DFT results

At the r2SCAN-L level, orthorhombic InCuHfSe3 in Cmcm (remark: doubtful: it includes the strain energy of another functional's geometry) shows an enthalpy of formation of -0.88 eV per atom.
At the HSE06+D3(BJ) level, triclinic ZnCdAl2Cl8 in P1 shows a lowest ω_opt(Γ) (< 0 if imaginary) of 35.72 cm⁻¹.
According to HSE06, BN in Fmm2 (+1.8% shear strain between [001] and [010]) has a calculated minimum direct band gap of 5.937 eV. Experiment gives BN (hexagonal (h-BN), P63/mmc) a smallest direct gap of 6.45 eV (film, doped, 300 K, photocurrent excitation spectroscopy).
According to HSEsol, tetragonal TiNbN in P4/nmm has a calculated VBM–CBM gap of 0.00 eV.
According to r2SCAN+D3(BJ)-ATM, Cd3Zn3S2Se4 in P3m1 (+0.8% uniaxial strain along [1-100]) has a calculated minimum direct band gap of 1.289 eV.
At the PBEsol level, tetragonal YRu2GeSi in I4mm shows an enthalpy of formation of -0.81 eV per atom.
At the PBEsol level, rhombohedral CdHg6S7 in R3m shows a volume of 25.3 A^3/atom.
According to PBEsol, AcLaTl2S4 in P2/m has an enthalpy of formation of -1.49 eV per atom.
At the r2SCAN+D3(BJ) level, Na2RuO2Cl4 in I4/mmm shows a lowest ω_opt(Γ) (< 0 if imaginary) of -105.2 cm⁻¹, a mean high-frequency relative permittivity of 3.715 and a static refractive index n(0) averaged over directions of 1.927.
At the HSE06 level, Cs2MoOF5 in I4mm shows a calculated VBM–CBM gap of 3.34 eV.
At the GW (G0W0@PBE) level, rhombohedral CsSnP in R3m shows a calculated VBM–CBM gap of 0.91 eV.
According to PBEsol, hexagonal TiAu2Al in P63/mmc (remark: without LO-TO splitting) has an ω_max(Γ) of 310 cm⁻¹.
At the HSE06+D3(BJ) level, LaIBr2 in Cmc21 shows a calculated VBM–CBM gap of 3.42 eV.
According to PBEsol, hexagonal SrIrZn in P-6m2 has a DOS within ~0.2 eV of EF of 0.357 states/eV per atom, a mean Fermi velocity ⟨vF⟩ of 6.337 10⁵ m/s, a Voigt–Reuss–Hill shear modulus of 30.40 GPa, an E_VRH of 80.20 GPa, a C11 of 150.3 GPa and a C12 of 92.41 GPa.
According to PBEsol, hexagonal Ti4InC2S in P-6m2 has a B0 of 160 GPa.
At the LDA level, cubic LiYCu4 in F-43m shows an enthalpy of formation of -0.21 eV per atom.
At the HSE06 level, triclinic BaAuF5 in P-1 shows a calculated VBM–CBM gap of 3.58 eV.
According to SCAN+rVV10, CoAuNi in I4mm has a DOS within ~0.2 eV of EF of 0.889 states/eV per atom, a mean Fermi velocity ⟨vF⟩ of 3.051 10⁵ m/s, a spin polarization P close to the Fermi level of -71.94 % and a largest local spin magnetic moment μ_spin of 2.028 μ_B.
According to SCAN, monoclinic magnesium titanate (MgTiO3) in C2/m (remark: doubtful: it includes the strain energy of another functional's geometry) has an enthalpy of formation of -3.25 eV per atom. Experiment gives MgTiO3 (geikielite, R-3) a formation enthalpy of -1572.6 kJ/mol (298.15 K).
According to LDA, Zr3InB in Pm-3m has a DOS within ~0.2 eV of EF of 0.618 states/eV per atom.
At the r2SCAN+SOC level, AuCuF6 in R-3 (+1.5% shear strain between [0001] and [11-20]) shows an E_strained − E_unstrained of 0.286 meV/atom and a shear stress of 0.435 GPa.
According to HSE06, trigonal Mn2SiMoC4 in P3m1 has a net spin moment of 0.84 μB per atom.
According to r2SCAN, hexagonal Ti6InSn in P-6m2 has an enthalpy of formation of -0.27 eV per atom.
According to r2SCAN, trigonal Ni2AuSn2 in P3m1 (pressure: 3 GPa) has a unit-cell edge length a of 4.256 Å, a lattice constant c of 5.273 Å, a ρ of 11.08 g cm⁻³ and a mean NN distance of 2.561 Å.